With HSE03, we obtain for ordered GaP0.5Sb0.5 (P3m1, no. 156) a theoretical band gap of 0.00 eV.

With PBE0+D3(BJ)-ATM, we obtain for ordered Mg0.4Cd0.2Zn0.4Te (Imm2, no. 44) (biaxial ε∥ = -1.5%, (010) plane) a theoretical band gap of 3.02 eV.

Calculations on rhombohedral chromium trichloride with HSEsol yield a theoretical band gap of 3.90 eV. As measured, it has an optical gap of 1.76 eV (single crystal, low-temperature absorbance).

Calculations on a 2D form of BiBr6In (biaxially strained in plane by +2.4%) with DFT-HSE06 yield a theoretical band gap of 4.02 eV.

Calculations on NaNbO3 (Pm-3m) with HSE06@PBE yield a theoretical band gap of 3.48 eV. Experiment gives it an optical gap of 3.29 eV (cubic, powder, polymerised gel synthesis, UV-visible absorption).

Calculations on N3Nb2Ti (Immm, no. 71) (+1% uniaxial strain parallel to [001]) with DFT-PBE yield a theoretical band gap of 0.00 eV.

With HSE06@PBE, we obtain for F8Li6Mg (Fm-3m, no. 225) a theoretical band gap of 10.73 eV.

With HSE03, we obtain for GaInSb3Sc (I4mm, no. 107) a theoretical band gap of 0.00 eV.

With GW (G₀W₀@LDA), we obtain for potassium fluoride (KF) (Fm-3m, no. 225) (biaxial ε∥ = +0.8%, (001) plane) a theoretical band gap of 10.10 eV. Measurements on unstrained KF (Fm-3m) find a band gap of 10.8 eV.

Calculations on AlB2N3 (Cmcm, no. 63) (under 2 GPa) with HSE06@PBE yield a theoretical band gap of 4.22 eV.

Calculations on Co3Ni3Ru2 (P4mm, no. 99) (lattice parameters set to Fe2Co3Ni3 values) with DFT-PBEsol yield a theoretical band gap of 0.00 eV.

Calculations on Al4Se3 (R-3m, no. 166) with PW91 yield a theoretical band gap of 0.00 eV.

With DFT-PBEsol, we obtain for CuAu-I ordered In0.5Ga0.5As (under 6 GPa) a theoretical band gap of 0.29 eV. Measurements on In0.5Ga0.5As (alloy) find a band gap of 0.8 eV (polycrystal, 100 K, direct, n = 5e16 to 2.5e18 cm-3, photoconductivity).

Calculations on ordered Ge0.25Si0.75O2 (P312, no. 149) with WC yield a theoretical band gap of 4.73 eV.

With HSEsol, we obtain for AsCd2Cl (P3m1, no. 156) a theoretical band gap of 0.00 eV.

With DFT-PBE, we obtain for LaNb2O8Y (C2, no. 5) a theoretical band gap of 3.70 eV.